Calculated properties

LaNa3OBr4 (No. 129); DFT-r2SCAN; ΔHf: -2.29 eV/atom
ZrCO3F2 (No. 35); DFT-HSE06; ΔHf: -2.70 eV/atom
Pt2MgLi (No. 194); DFT-PBE; ΔHf: -0.55 eV/atom
CeSi (No. 62); DFT-r2SCAN; ΔHf: -0.74 eV/atom
Rh2Ca (No. 227); DFT-r2SCAN; ΔHf: -0.44 eV/atom
GeTe (Pnma); r2SCAN+D4; ΔHf: -0.02 eV/atom [lab value: GeTe (R3m): formation enthalpy -49.6 kJ/mol (at 298 K)]
BiAg3Mg4 (No. 123); DFT-r2SCAN; ΔHf: -0.16 eV/atom
CoCu2Li2O5 (No. 12); DFT-PBEsol; ΔHf: -1.17 eV/atom
Bi2Li2SiTe5 (No. 1); r2SCAN+D4; ΔHf: -0.40 eV/atom
Cd2MgLi3P3 (No. 44); DFT-PBEsol; ΔHf: -0.57 eV/atom
BaRhN (P4/mmm); r2SCAN+D3; ΔHf: -0.62 eV/atom
InCuMg (No. 216); DFT-r2SCAN; ΔHf: -0.09 eV/atom
Y5GeSi2 (No. 63); r2SCAN+rVV10; ΔHf: -0.85 eV/atom
spinel GeSi2N4; DFT-r2SCAN; ΔHf: -0.81 eV/atom
BiIrZr (No. 216); r2SCAN+D4; ΔHf: -0.78 eV/atom
PtBa (No. 194); DFT-r2SCAN; ΔHf: -0.89 eV/atom
ZnBaB2O5 (No. 5); r2SCAN+rVV10; ΔHf: -2.65 eV/atom
CuRbO (No. 63); r2SCAN+rVV10; ΔHf: -1.06 eV/atom
NiLa3N (No. 63); DFT-r2SCAN; ΔHf: -0.66 eV/atom
Ti3Na2O7 (No. 11); r2SCAN+rVV10; ΔHf: -3.06 eV/atom [lab value: formation enthalpy -3481.9 kJ/mol, or -3.0073 eV/atom (monoclinic, 298 K)]
PbNbSe2 (P63/mmc); DFT-r2SCAN; ΔHf: -0.84 eV/atom
KAuS5 (Ibam); r2SCAN+rVV10; ΔHf: -0.40 eV/atom
RbF3 (No. 166); PBE0; ΔHf: -1.32 eV/atom
SbIO6 (R3); r2SCAN+rVV10; ΔHf: -0.69 eV/atom